r2SCAN predicts that ZrTiPd2Si4 (space group Pm, No. 6) (-0.75% biaxial strain in the (001) plane) has a unit-cell parameter a of 4.810 Å, a cell length b of 3.679 Å, a cell length c of 7.068 Å, a ρ_calc of 6.164 g/cm³, a nearest-neighbor distance averaged over all atoms of 2.462 Å and a minimum distance from Ti to its nearest neighbors of 2.490 Å.
r2SCAN predicts that monoclinic tungsten violet oxide (+0.75% biaxial strain in the (001) plane) has a unit-cell parameter a of 14.16 Å, a cell length b of 3.814 Å, a cell length c of 17.64 Å, a ρ_calc of 7.631 g/cm³, a nearest-neighbor distance averaged over all atoms of 1.891 Å and a minimum distance from W to its nearest neighbors of 1.779 Å. In experiments on W18O49 (P2/m), a = 18.334, b = 3.786, c = 14.044 Å (diffraction structure determination, on the paper's own axes). In experiments on unstrained W18O49 (monoclinic, P2/m), the density is 7.78 g/cm³ (X-ray density).
r2SCAN gives ordered Sb2S0.5Se2.5 (space group C2/m, No. 12) (-2.4% biaxial strain in the (001) plane) a unit-cell parameter a of 17.95 Å, a cell length b of 3.953 Å, a cell length c of 8.140 Å, a ρ_calc of 5.366 g/cm³, a nearest-neighbor distance averaged over all atoms of 2.662 Å and a minimum distance from Se to its nearest neighbors of 2.569 Å.
PBEsol predicts that SrO2 (space group Pnma) has a unit-cell parameter a of 8.183 Å, a cell length b of 4.868 Å, a cell length c of 5.155 Å, a ρ_calc of 3.869 g/cm³, a nearest-neighbor distance averaged over all atoms of 1.819 Å and a minimum distance from O to its nearest neighbors of 1.486 Å. In the lab, SrO2 (tetragonal, I4/mmm) shows a density of 4.71 g/cm³ (X-ray density).
r2SCAN gives In4HgS3 (space group P2/c, No. 13) a unit-cell parameter a of 7.075 Å, a cell length b of 8.293 Å, a cell length c of 6.860 Å, a ρ_calc of 6.619 g/cm³, a nearest-neighbor distance averaged over all atoms of 2.787 Å and an angle β between the conventional lattice vectors a and c of 109.5 degrees.
r2SCAN gives BaCaPb (space group Pnma, No. 62) a unit-cell parameter a of 8.950 Å, a cell length b of 5.356 Å, a cell length c of 9.743 Å, a ρ_calc of 5.470 g/cm³, a nearest-neighbor distance averaged over all atoms of 3.393 Å and a minimum distance from Ba to its nearest neighbors of 3.622 Å.
PBEsol gives Fe3Al2Si (space group P-3m1, No. 164) (-1% biaxial strain in the (0001) plane) a unit-cell parameter a of 3.914 Å, a cell length c of 4.882 Å, a ρ_calc of 6.400 g/cm³, a nearest-neighbor distance averaged over all atoms of 2.386 Å, a minimum distance from Si to its nearest neighbors of 2.382 Å and a longest Si–neighbour distance in the first coordination sphere of 2.441 Å.
r2SCAN+D3(BJ) gives Sb2STe2 (space group P2/m, No. 10) a unit-cell parameter a of 7.134 Å, a cell length b of 4.157 Å, a cell length c of 10.28 Å, a ρ_calc of 5.887 g/cm³, a nearest-neighbor distance averaged over all atoms of 2.814 Å and an angle β between the conventional lattice vectors a and c of 100.8 degrees.
PBEsol predicts that Fe6PtPd (space group Fm-3m, No. 225) has a unit-cell parameter a of 7.343 Å, a ρ_calc of 10.68 g/cm³ and a nearest-neighbor distance averaged over all atoms of 2.596 Å.
HSE06 gives ordered Cd0.5Zn0.5Te (space group P-4m2, No. 115) (+2% uniaxial strain along [110]) a unit-cell parameter a of 4.506 Å, a cell length c of 6.343 Å, a ρ_calc of 5.584 g/cm³, a nearest-neighbor distance averaged over all atoms of 2.722 Å, a minimum distance from Cd to its nearest neighbors of 2.827 Å and a longest Cd–neighbour distance in the first coordination sphere of 2.827 Å.
r2SCAN predicts that Y2SnC (space group P6_3/mmc, No. 194) has a unit-cell parameter a of 3.638 Å, a cell length c of 15.70 Å, a ρ_calc of 5.692 g/cm³, a nearest-neighbor distance averaged over all atoms of 2.702 Å, a minimum distance from Sn to its nearest neighbors of 3.331 Å and a longest Sn–neighbour distance in the first coordination sphere of 3.638 Å.
r2SCAN gives RuSn2 (space group I4/mcm) a unit-cell parameter a of 6.388 Å, a cell length c of 5.771 Å, a ρ_calc of 9.548 g/cm³, a nearest-neighbor distance averaged over all atoms of 2.792 Å, a minimum distance from Ru to its nearest neighbors of 2.792 Å and a longest Ru–neighbour distance in the first coordination sphere of 2.885 Å. As measured, RuSn2 (I4/mcm) has a = 6.389, c = 5.693 Å (diffraction).
r2SCAN predicts that trigonal barium disilicide (space group P-3m1, No. 164) (-2% uniaxial strain along [1-100]) has a unit-cell parameter a of 4.000 Å, a cell length c of 5.402 Å, a ρ_calc of 4.236 g/cm³, a nearest-neighbor distance averaged over all atoms of 2.709 Å, a minimum distance from Si to its nearest neighbors of 2.412 Å and a longest Si–neighbour distance in the first coordination sphere of 2.433 Å. Experimentally, BaSi2 (high-pressure form, EuGe2 type, P-3m1) has a density of 4.26 g/cm³. Experimentally, unstrained BaSi2 (P-3m1) has a = 4.065, c = 5.347 Å (polycrystal, powder XRD).
PBEsol predicts that CrCo3 (space group I4/mmm, No. 139) (remark: doubtful) has a unit-cell parameter a of 3.447 Å, a cell length c of 6.883 Å, a ρ_calc of 9.290 g/cm³, a nearest-neighbor distance averaged over all atoms of 2.436 Å, a minimum distance from Cr to its nearest neighbors of 2.436 Å and a longest Cr–neighbour distance in the first coordination sphere of 2.437 Å.
HSE06 gives Ba2Cu2Cd2S5 (space group C2/m, No. 12) a unit-cell parameter a of 14.69 Å, a cell length b of 4.121 Å, a cell length c of 9.283 Å, a ρ_calc of 5.079 g/cm³, a nearest-neighbor distance averaged over all atoms of 2.533 Å and an angle β between the conventional lattice vectors a and c of 113.7 degrees.
r2SCAN gives PbMgSSe (space group R3m) (at 6 GPa) a unit-cell parameter a of 3.887 Å, a cell length c of 79.14 Å, a ρ_calc of 6.593 g/cm³, a nearest-neighbor distance averaged over all atoms of 2.733 Å, a minimum distance from Pb to its nearest neighbors of 2.858 Å and a longest Pb–neighbour distance in the first coordination sphere of 2.969 Å.
r2SCAN predicts that ZrCuGa (space group P63/mmc) has a unit-cell parameter a of 4.198 Å, a cell length c of 6.472 Å, a ρ_calc of 7.547 g/cm³ and a nearest-neighbor distance averaged over all atoms of 2.587 Å.
r2SCAN predicts that Pt5InGe (space group P4/mmm, No. 123) (+0.75% biaxial strain in the (001) plane) has a unit-cell parameter a of 4.021 Å, a cell length c of 7.120 Å, a ρ_calc of 16.77 g/cm³, a nearest-neighbor distance averaged over all atoms of 2.613 Å, a minimum distance from In to its nearest neighbors of 2.843 Å and a longest In–neighbour distance in the first coordination sphere of 2.864 Å.
HSE06+D3 predicts that C4Cl6 (space group C2/m, No. 12) (at 3 GPa) has a unit-cell parameter a of 7.669 Å, a cell length b of 9.264 Å, a cell length c of 5.640 Å, a ρ_calc of 2.230 g/cm³, a nearest-neighbor distance averaged over all atoms of 1.585 Å and a minimum distance from Cl to its nearest neighbors of 1.756 Å.
r2SCAN predicts that Mo2VSi2 (space group P4/mbm, No. 127) (+2.4% biaxial strain in the (001) plane) has a unit-cell parameter a of 6.611 Å, a cell length c of 3.257 Å, a ρ_calc of 6.977 g/cm³, a nearest-neighbor distance averaged over all atoms of 2.514 Å, a minimum distance from V to its nearest neighbors of 2.579 Å and a longest V–neighbour distance in the first coordination sphere of 2.579 Å.
r2SCAN gives Rh7Sn3 (space group C2/m) (at 9 GPa) a unit-cell parameter a of 14.09 Å, a cell length b of 3.996 Å, a cell length c of 5.501 Å, a ρ_calc of 11.98 g/cm³, a nearest-neighbor distance averaged over all atoms of 2.671 Å and a minimum distance from Rh to its nearest neighbors of 2.608 Å.
r2SCAN gives MoAu5 (space group P-62m) a unit-cell parameter a of 4.948 Å, a cell length c of 4.869 Å, a ρ_calc of 17.38 g/cm³, a nearest-neighbor distance averaged over all atoms of 2.809 Å, a minimum distance from Au to its nearest neighbors of 2.761 Å and a longest Au–neighbour distance in the first coordination sphere of 2.957 Å.
r2SCAN predicts that MoPd8 (space group I4/mmm, No. 139) (+1.5% biaxial strain in the (001) plane) has a unit-cell parameter a of 8.387 Å, a cell length c of 3.841 Å, a ρ_calc of 11.65 g/cm³, a nearest-neighbor distance averaged over all atoms of 2.720 Å, a minimum distance from Mo to its nearest neighbors of 2.711 Å and a longest Mo–neighbour distance in the first coordination sphere of 2.757 Å.
PBEsol gives FeCo4Cu3 (space group Pmmm, No. 47) (+3% biaxial strain in the (100) plane) a unit-cell parameter a of 3.345 Å, a cell length b of 3.684 Å, a cell length c of 7.154 Å, a ρ_calc of 9.084 g/cm³, a nearest-neighbor distance averaged over all atoms of 2.445 Å and a minimum distance from Fe to its nearest neighbors of 2.455 Å.
PBEsol gives Mn4Fe2GeSi (space group P-4m2, No. 115) (-1.2% biaxial strain in the (001) plane) (remark: doubtful) a unit-cell parameter a of 3.898 Å, a cell length c of 5.664 Å, a ρ_calc of 8.336 g/cm³, a nearest-neighbor distance averaged over all atoms of 2.401 Å, a minimum distance from Mn to its nearest neighbors of 2.393 Å and a longest Mn–neighbour distance in the first coordination sphere of 2.888 Å.
r2SCAN gives Sr2Cu3O5 (space group Immm, No. 71) (-1.5% biaxial strain in the (001) plane) a unit-cell parameter a of 3.377 Å, a cell length b of 3.858 Å, a cell length c of 18.76 Å, a ρ_calc of 6.058 g/cm³, a nearest-neighbor distance averaged over all atoms of 2.060 Å and a minimum distance from O to its nearest neighbors of 1.929 Å.
rVV10 predicts that C17H15NO4 (space group P1, No. 1) (-2% biaxial strain in the (001) plane) has a unit-cell parameter a of 6.004 Å, a cell length b of 7.423 Å, a cell length c of 8.074 Å, a ρ_calc of 1.456 g/cm³, a nearest-neighbor distance averaged over all atoms of 1.131 Å and a minimum distance from C to its nearest neighbors of 1.087 Å. In the lab, C17H15NO4 (P1) shows a = 6.472, b = 7.728, c = 7.996 Å (single crystal, 293.15 K, single-crystal X-ray diffraction, on the paper's own axes).
HSE06 gives Sr2ScAuO6 (space group Fm-3m, No. 225) (at 3 GPa) a unit-cell parameter a of 7.974 Å, a ρ_calc of 6.723 g/cm³, a nearest-neighbor distance averaged over all atoms of 2.133 Å, a minimum distance from Sr to its nearest neighbors of 2.819 Å, a longest Sr–neighbour distance in the first coordination sphere of 2.819 Å and a volume change of -1.789 %.
r2SCAN predicts that HfTaW2Si4C8 (space group Cm, No. 8) has a unit-cell parameter a of 22.71 Å, a cell length b of 3.179 Å, a cell length c of 5.506 Å, a ρ_calc of 8.042 g/cm³, a nearest-neighbor distance averaged over all atoms of 1.947 Å and an angle β between the conventional lattice vectors a and c of 103.6 degrees.
r2SCAN gives CoNi3Ge2 (space group P4mm, No. 99) (+2.4% biaxial strain in the (001) plane) a unit-cell parameter a of 3.534 Å, a cell length c of 5.883 Å, a ρ_calc of 8.596 g/cm³, a nearest-neighbor distance averaged over all atoms of 2.308 Å, a minimum distance from Co to its nearest neighbors of 2.274 Å and a longest Co–neighbour distance in the first coordination sphere of 2.695 Å.
r2SCAN gives Ti4CuAl (space group P4/mmm) (+1.5% biaxial strain in the (110) plane) a unit-cell parameter a of 2.918 Å, a cell length c of 11.40 Å, a ρ_calc of 4.828 g/cm³, a nearest-neighbor distance averaged over all atoms of 2.756 Å, a minimum distance from Al to its nearest neighbors of 2.837 Å and a longest Al–neighbour distance in the first coordination sphere of 2.918 Å.
HSE06 gives lithium niobate-type magnesium metatitanate (+0.75% uniaxial strain along [1-100]) a unit-cell parameter a of 5.085 Å, a cell length c of 13.68 Å, a ρ_calc of 3.929 g/cm³, a nearest-neighbor distance averaged over all atoms of 1.882 Å, a minimum distance from Mg to its nearest neighbors of 2.044 Å and a longest Mg–neighbour distance in the first coordination sphere of 2.148 Å. Experiment gives MgTiO3 (LiNbO3-type, R3c) a = 5.077, c = 13.716 Å (quenched from 21 GPa and 1600 °C, measured at ambient pressure, powder X-ray diffraction). Experiment gives unstrained MgTiO3 (geikielite, R-3) a density of 3.976 g/cm³ (single crystal, natural mineral, may contain a little Fe, specific gravity).